crystal  symmetry  experiment  functional  remark  result
Er3Pt4  R-3  -  DFT-r2SCAN  -  Re(ε) at 633 nm -1.2; imaginary permittivity ε″ at 633 nm 20
trigonal Ca₂MnBr₆  P3̄1m  -  r²SCAN+U+rVV10  -  me* 2.40 m_0
C18H26N2O14S2  P-1  -  DFT-HSE06  -  calculated VBM–CBM gap 4.12 eV
cubic SrCaAgIn  F4̄3m  -  DFT-r2SCAN  -  C11 44.4 GPa; C12 30.3 GPa; C44 24.2 GPa
tetragonal MnFe₂CuN  P4/mmm  -  DFT-r2SCAN  -  density of states at the Fermi level 0.38 per eV per atom
rhombohedral La₂Zn₁₇  R3̄m  -  DFT-r2SCAN  -  colour parameter L* 86; colour parameter a* -2; yellowness (b*) -2; C* 3
orthorhombic MgCu₆Al₆  Immm  -  DFT-r2SCAN  -  density of states at the Fermi level 0.28 per eV per atom
C6H5N3O4  P-1  -  r²SCAN+rVV10  -  nearest-neighbour H–N distance 1.02 angstrom; nearest-neighbour C–H distance 1.08 angstrom; nearest-neighbour O–N distance 1.22 angstrom; smallest carbon–carbon separation d_min 1.38 angstrom
CaPtIn  P-62m  CaPtIn (Pnma): volume 22.16 Å³/atom (diffraction)  DFT-r2SCAN  -  mean atomic volume 22.3 Å³/atom
tetragonal ScHf₃Cu₂  P4mm  -  DFT-r2SCAN  -  Drude plasma frequency 3.60 eV; rms band velocity at the Fermi level 3.44 ×10⁵ m/s; ρλ 14.3 ×10⁻¹⁶ Ω m²; minimum unscreened plasma frequency 2.62 eV; max. plasma freq. 4.00 eV; product of resistivity and electron mean free path along the most favourable axis 11.6 ×10⁻¹⁶ Ω m²
orthorhombic FrNa₂BS₃  Pmmn  -  r²SCAN+rVV10  -  hole effective mass along the a axis 0.78 m_0; hole effective mass along the c axis 1.4 m_0; mh* along b 11 m_0
rhombohedral Sc₄Hf₃TiN₈  R3̄m  -  DFT-r2SCAN  -  450 nm reflectance 13 %; 550 nm reflectance 46 %; 633 nm reflectance 78 %; 650 nm reflectance 80 %
orthorhombic Cs₃AuSi₄  Pmmn  -  r²SCAN shifted to the HSE06 gap  -  calculated onset–gap separation (E_onset − E_gap) 0.14 eV; threshold energy for direct absorption of 10 per micrometer 1.52 eV; ideal solar cell efficiency for a 0.5 μm thick absorber with direct absorption only 28.7 %
tetragonal CrF₄ (chromium tetrafluoride)  I4₁md  -  r²SCAN+U  -  me* 10.00 m_0
C10H13Cl3CoN4  Cc  -  r²SCAN+rVV10 shifted to the HSE06 gap  -  refractive index along the a axis at 589 nm 1.59; n(589 nm, E ⊥ ab) 1.80; b-axis refractive index at 589 nm 1.90
monoclinic CsSrNbSe₄  P2₁/m  -  r²SCAN+rVV10  -  Cs 5p PDOS per atom integrated over occupied states 6.0; Cs 5p-band center vs. VBM (occupied states) -7.64 eV; Nb 4d PDOS per atom integrated over occupied states 4.0; Se 4p PDOS per atom integrated over occupied states 4.8; Se 4p-band center vs. VBM (occupied states) -1.60 eV
tetragonal CsRbFeF₆  I4̄m2  -  r²SCAN+U shifted to the HSE06 gap  -  refractive index perpendicular to the c axis at 589 nm 1.61; refractive index nc at 589 nm 1.68
Sr2Zn5Sn3  Ibam  -  DFT-r2SCAN  -  Drude plasma frequency 3.60 eV; rms band velocity at the Fermi level 6.26 ×10⁵ m/s; ρλ 26.3 ×10⁻¹⁶ Ω m²; minimum unscreened plasma frequency 2.77 eV; max. plasma freq. 3.97 eV; product of resistivity and electron mean free path along the most favourable axis 22.5 ×10⁻¹⁶ Ω m²
Mg2Ni3Ga  P63/mmc  -  DFT-r2SCAN  -  average atomic basin volume of magnesium from Bader analysis 5.8 Å^3; average atomic basin volume of nickel from Bader analysis 17.7 Å^3; average atomic basin volume of gallium from Bader analysis 16.3 Å^3
monoclinic K₂OsBr₂Cl₄  C2/m  -  r²SCAN+rVV10  -  Os-site μ_spin magnitude (incl. SOC) 1.09 μB
NbCo2B2  Cmc21  -  DFT-r2SCAN  -  net magnetization 0.00 μB per atom
hexagonal V₄AuGaC₂  P6̄m2  -  DFT-r2SCAN  -  average atomic basin volume of vanadium from Bader analysis 9.2 Å^3; average atomic basin volume of gold from Bader analysis 20.6 Å^3; average atomic basin volume of gallium from Bader analysis 18.0 Å^3; average atomic basin volume of carbon from Bader analysis 10.5 Å^3
trigonal RbSc(SeO₄)₂  P3̄  -  DFT-r2SCAN  -  Rb 4p PDOS per atom integrated over occupied states 6.0; Rb 4p-band center vs. VBM (occupied states) -7.65 eV; Sc 3d PDOS per atom integrated over occupied states 1.1; Sc 3d-band center vs. VBM (occupied states) -3.00 eV; Se 4p PDOS per atom integrated over occupied states 1.4; Se 4p-band center vs. VBM (occupied states) -5.11 eV
BiTeO4  C2/c  -  DFT-r2SCAN  -  ratio of absorption cross-section to particle volume for a small sphere suspended in water at wavelengths of 400 to 700 nm 5.0 μm²/μm³; ratio of absorption cross-section to particle volume for a small sphere suspended in water at wavelengths of 700 to 1350 nm 16 μm²/μm³
Cs3EuF7  Cm  -  DFT-r2SCAN  -  F 2p PDOS per atom integrated over occupied states 5.6; F 2p-band center vs. VBM (occupied states) -1.21 eV
hexagonal Dy₃CuGeSe₇  P6₃  -  DFT-r2SCAN  -  conduction-band density-of-states effective mass 0.81 m_0; effective density of states for electrons at room temperature 1.8e+19 cm^-3; energy separation to the next conduction band 0.47 eV; mh* 0.91 m_0; valence-band density-of-states effective mass 1.7 m_0; NV (300 K) 5.3e+19 cm^-3
tetragonal GdVO₄ (gadolinium vanadate)  I4₁/amd  -  DFT-r2SCAN  -  site-averaged Gd spin moment (incl. induced contributions) 7 μB
triclinic C₂₄H₃₀F₈N₂O₆  P1̄  -  r²SCAN+rVV10  -  average atomic basin volume of carbon from Bader analysis 8.0 Å^3; average atomic basin volume of hydrogen from Bader analysis 6.1 Å^3; average atomic basin volume of oxygen from Bader analysis 13.0 Å^3; average atomic basin volume of nitrogen from Bader analysis 16.3 Å^3; average atomic basin volume of fluorine from Bader analysis 15.4 Å^3
orthorhombic BaCaCuGe₂Si  Fmmm  -  DFT-r2SCAN  -  450 nm reflectance 45 %; 550 nm reflectance 44 %; 633 nm reflectance 42 %; 650 nm reflectance 42 %
cubic Sc₂IrAg  Fm3̄m  -  DFT-r2SCAN  metallic, and in good metals electrons carry most of the heat  electronic thermal conductivity from the Wiedemann–Franz law at room temperature 61 W/m·K; Pugh's ratio B/G 3.29; longitudinal acoustic velocity 4.54 km s⁻¹; shear sound velocity 2.11 km s⁻¹; mean sound velocity vm 2.37 km s⁻¹; Debye temperature (ΘD) 270 K; theoretical minimum κL 0.71 W/m·K
monoclinic Sr₂Ag₃Sn  Cm  -  DFT-r2SCAN  -  mean atomic volume 26.6 Å³/atom
BaPd2Sb2  I4/mmm  -  r²SCAN+rVV10  -  unscreened Drude plasma energy 4.02 eV; smallest eigenvalue of the unscreened plasma frequency tensor 3.04 eV; lowest volume plasmon energy Ep 11.88 eV; solar absorptance at zero transmittance 48 %; T_vis of a 10 nm film 40 %; hyperbolic spectral bandwidth Δ(ħω) 0.00 eV